DFT results

trigonal FrRbAg<sub>2</sub>Te<sub>2</sub> (space group P-3m1, trigonal)
functional: TPSS
atomic volume: 37.4 Å³ per atom

monoclinic CuAl<sub>5</sub> (space group P2/m, monoclinic)
functional: PET-OMat-S (machine-learned potential)
atomic volume: 15.4 Å³ per atom

tetragonal Ta<sub>4</sub>Rh (space group I4/m, tetragonal)
functional: HSE06 hybrid DFT
atomic volume: 17.1 Å³ per atom

2H-tantalum ditelluride
functional: rVV10
atomic volume: 27.9 Å³ per atom
observed: TaTe2 (C2/m): volume 26.32 Å³/atom (diffraction)

RuNi (space group P3m1)
functional: r2SCAN+rVV10
atomic volume: 12.2 Å³ per atom

tetragonal BaSrCa<sub>2</sub>Sb<sub>2</sub>O (space group I4mm, tetragonal), -3.6% biaxial strain parallel to (001)
functional: rSCAN
atomic volume: 28.1 Å³ per atom

B1 cadmium sulfide, -1% [111] uniaxial strain
functional: MACE-MPA-0 (machine-learned potential)
atomic volume: 20.8 Å³ per atom
observed: unstrained CdS (F-43m): volume 24.81 Å³/atom (diffraction)

hexagonal NiSn (space group P6<sub>3</sub>/mmc, hexagonal), +1.5% [0001] uniaxial strain
functional: DFT-LDA
atomic volume: 16.4 Å³ per atom
observed: unstrained NiSn (P63/mmc): volume 18.18 Å³/atom (diffraction)

monoclinic NaAuBaTeSe (space group P2, monoclinic), -2.4% [010] uniaxial strain
functional: r2SCAN meta-GGA
atomic volume: 32.9 Å³ per atom

monoclinic Ni<sub>8</sub>AgAu (space group P2/m, monoclinic)
functional: r2SCAN meta-GGA
atomic volume: 12.1 Å³ per atom

trigonal LaHfNbO<sub>6</sub> (space group P-31c, trigonal), -0.5% biaxial strain parallel to (0001)
functional: r2SCAN meta-GGA
atomic volume: 14.3 Å³ per atom

monoclinic La<sub>2</sub>ZnIn<sub>3</sub> (space group Cm, monoclinic)
functional: DFT (PBEsol)
atomic volume: 25.8 Å³ per atom